First-principles data

Within vdW-DF-C09, Ga2SrP2 (P63/mmc) is found to have a shear modulus (VRH average) of 45.39 GPa, a Hill-averaged Young's modulus of 110.3 GPa, an elastic modulus C11 of 126.0 GPa, an elastic modulus C12 of 34.14 GPa, an elastic modulus C13 of 33.63 GPa and an elastic modulus C33 of 125.1 GPa. ordered Si0.5Ge0.5 (P3m1) was studied in Tersoff (force field), where its shear modulus (VRH average) equals 56.40 GPa, its Hill-averaged Young's modulus equals 138.9 GPa, its elastic modulus C11 equals 166.6 GPa, its elastic modulus C12 equals 52.30 GPa, its elastic modulus C13 equals 39.88 GPa and its elastic modulus C33 equals 178.8 GPa. ordered AgTa0.5Nb0.5O3 (R3) was studied in MACE-MPA-0 (machine-learned potential), where its shear modulus (VRH average) equals 38.98 GPa, its Hill-averaged Young's modulus equals 105.8 GPa, its elastic modulus C11 equals 201.7 GPa, its elastic modulus C12 equals 103.1 GPa, its elastic modulus C13 equals 82.52 GPa and its elastic modulus C33 equals 176.8 GPa. Within GFN1-xTB (tight binding), hexagonal-diamond Ge is found to have a shear modulus (VRH average) of 30.96 GPa, a Hill-averaged Young's modulus of 80.93 GPa, an elastic modulus C11 of 114.5 GPa, an elastic modulus C12 of 55.37 GPa, an elastic modulus C13 of 40.53 GPa and an elastic modulus C33 of 127.1 GPa. Experiment gives Ge (Fd-3m) a Young's modulus of 133 GPa (single crystal, 298 K, whisker, along its axis). Experiment gives Ge (diamond cubic, Fd-3m) a shear modulus of 52 GPa (300 K, square root of c44(c11-c12)/2 from single-crystal constants). TiFe2SrO6 (R3) was studied in MACE-MPA-0 (machine-learned potential), where its shear modulus (VRH average) equals 57.25 GPa, its Hill-averaged Young's modulus equals 152.8 GPa, its elastic modulus C11 equals 261.7 GPa, its elastic modulus C12 equals 130.4 GPa, its elastic modulus C13 equals 95.47 GPa and its elastic modulus C33 equals 230.5 GPa. Within MACE-MPA-0 (machine-learned potential), Pb2HfTiO6 (Amm2) is found to have a shear modulus (VRH average) of 31.52 GPa and a Hill-averaged Young's modulus of 86.59 GPa. CdMg3O4 (P-4m2) was studied in PET-OMat-S (machine-learned potential), where its shear modulus (VRH average) equals 39.26 GPa, its Hill-averaged Young's modulus equals 105.0 GPa, its elastic modulus C11 equals 177.9 GPa, its elastic modulus C12 equals 47.66 GPa, its elastic modulus C13 equals 95.72 GPa and its elastic modulus C33 equals 134.3 GPa. Within DFT-LDA, t-HfO2 is found to have a shear modulus (VRH average) of 93.39 GPa, a Hill-averaged Young's modulus of 246.4 GPa, an elastic modulus C11 of 431.3 GPa, an elastic modulus C12 of 258.3 GPa and an elastic modulus C13 of 81.88 GPa. Experiment gives HfO2 (P21/c) a shear modulus of 109.2 GPa (powder, sonic resonance at room temperature). Experiment gives HfO2 (monoclinic, P21/c) a Young's modulus of 240 GPa (298 K). Within PET-MAD-S 1.6 (machine-learned potential), Zn2Pb3SeTe4 (C2/m) is found to have a shear modulus (VRH average) of 15.08 GPa, a Hill-averaged Young's modulus of 37.78 GPa, a νH of 0.253, a polycrystalline longitudinal sound velocity of 2.575 km/s, a vt (polycrystal) of 1.480 km/s and a θD from elastic constants of 153.6 K. ordered Sn0.5Ge1.5SiN4 (Pm) was studied in PET-MAD-S 1.6 (machine-learned potential), where its shear modulus (VRH average) equals 78.20 GPa, its Hill-averaged Young's modulus equals 205.8 GPa, its νH equals 0.316, its calculated Vickers hardness (empirical relation) equals 11.81 GPa, its polycrystalline longitudinal sound velocity equals 7.730 km/s and its vt (polycrystal) equals 4.008 km/s. Within PET-OMat-S (machine-learned potential), Hf2TiSi6 (C222) is found to have a shear modulus (VRH average) of 81.17 GPa, a Hill-averaged Young's modulus of 202.2 GPa, a νH of 0.245, a polycrystalline longitudinal sound velocity of 5.960 km/s, a vt (polycrystal) of 3.462 km/s and a θD from elastic constants of 457.5 K. ordered InP0.25As0.25Sb0.5 (R3m) was studied in PET-OMAD-S (machine-learned potential), where its shear modulus (VRH average) equals 20.94 GPa, its Hill-averaged Young's modulus equals 54.78 GPa, its elastic modulus C11 equals 78.50 GPa, its elastic modulus C12 equals 32.86 GPa, its elastic modulus C13 equals 29.50 GPa and its elastic modulus C33 equals 88.28 GPa. SbGa3N4 (Pm) was studied in PET-MAD-S 1.6 (machine-learned potential), where its shear modulus (VRH average) equals 50.66 GPa, its Hill-averaged Young's modulus equals 133.7 GPa, its νH equals 0.320, its polycrystalline longitudinal sound velocity equals 5.538 km/s, its vt (polycrystal) equals 2.852 km/s and its θD from elastic constants equals 405.4 K. PtP2 (C2/c) was studied in DFT (PBE), where its shear modulus (VRH average) equals 74.06 GPa, its Hill-averaged Young's modulus equals 186.7 GPa, its νH equals 0.260, its polycrystalline longitudinal sound velocity equals 5.244 km/s, its vt (polycrystal) equals 2.985 km/s and its θD from elastic constants equals 383.3 K. sperrylite (PtAs2) was studied in DFT (PBE), where its shear modulus (VRH average) equals 83.36 GPa, its Hill-averaged Young's modulus equals 207.7 GPa, its elastic modulus C11 equals 290.7 GPa, its elastic modulus C12 equals 58.84 GPa, its elastic modulus C44 equals 66.68 GPa and its νH equals 0.246. CdHgSTe (R3m) was studied in Stillinger-Weber (force field), where its shear modulus (VRH average) equals 20.70 GPa, its Hill-averaged Young's modulus equals 54.71 GPa, its elastic modulus C11 equals 79.93 GPa, its elastic modulus C12 equals 38.37 GPa, its elastic modulus C13 equals 34.37 GPa and its elastic modulus C33 equals 85.61 GPa. Within PET-OMat-S (machine-learned potential), NiFe2Cr2 (Fmm2) is found to have a shear modulus (VRH average) of 61.31 GPa and a Hill-averaged Young's modulus of 164.8 GPa. Si6GeSn5 (P3m1) was studied in DFT (PBEsol) (remark: doubtful), where its shear modulus (VRH average) equals 32.34 GPa, its Hill-averaged Young's modulus equals 81.96 GPa, its elastic modulus C11 equals 103.0 GPa, its elastic modulus C12 equals 47.39 GPa, its elastic modulus C13 equals 23.19 GPa and its elastic modulus C33 equals 134.8 GPa. Within PET-OMat-S (machine-learned potential), Al2W3Hf3C4 (P-3m1) is found to have a shear modulus (VRH average) of 118.5 GPa, a Hill-averaged Young's modulus of 296.2 GPa, an elastic modulus C11 of 337.1 GPa, an elastic modulus C12 of 109.2 GPa, an elastic modulus C13 of 139.7 GPa and an elastic modulus C33 of 325.1 GPa. Within PET-OMat-S (machine-learned potential), PbBi2Ba (P4/mmm) is found to have a shear modulus (VRH average) of 10.56 GPa, a Hill-averaged Young's modulus of 28.89 GPa, an elastic modulus C11 of 43.27 GPa, an elastic modulus C12 of 27.70 GPa, an elastic modulus C13 of 35.36 GPa and an elastic modulus C33 of 54.03 GPa. Within Stillinger-Weber (force field), ordered HgSe0.5Te0.5 (P3m1) is found to have a shear modulus (VRH average) of 16.06 GPa, a Hill-averaged Young's modulus of 43.20 GPa, an elastic modulus C11 of 68.76 GPa, an elastic modulus C12 of 36.79 GPa, an elastic modulus C13 of 33.31 GPa and an elastic modulus C33 of 72.69 GPa. Within DFT (PBEsol), PbCdS2 (R-3m) is found to have a shear modulus (VRH average) of 27.63 GPa, a Hill-averaged Young's modulus of 73.43 GPa, an elastic modulus C11 of 106.3 GPa, an elastic modulus C12 of 54.11 GPa and an elastic modulus C13 of 55.60 GPa. Within DFT (PBE), ordered Mg0.5Zn0.5O (P3m1) is found to have a shear modulus (VRH average) of 44.42 GPa, a Hill-averaged Young's modulus of 118.9 GPa and a total energy with respect to the Pmn21 structure of -20.81 meV/atom. Within MACE-MPA-0 (machine-learned potential), AlGaInP3 (Imm2) is found to have a shear modulus (VRH average) of 39.66 GPa, a Hill-averaged Young's modulus of 102.6 GPa, a νH of 0.293, a calculated Vickers hardness (empirical relation) of 5.989 GPa, a polycrystalline longitudinal sound velocity of 6.040 km/s and a vt (polycrystal) of 3.266 km/s.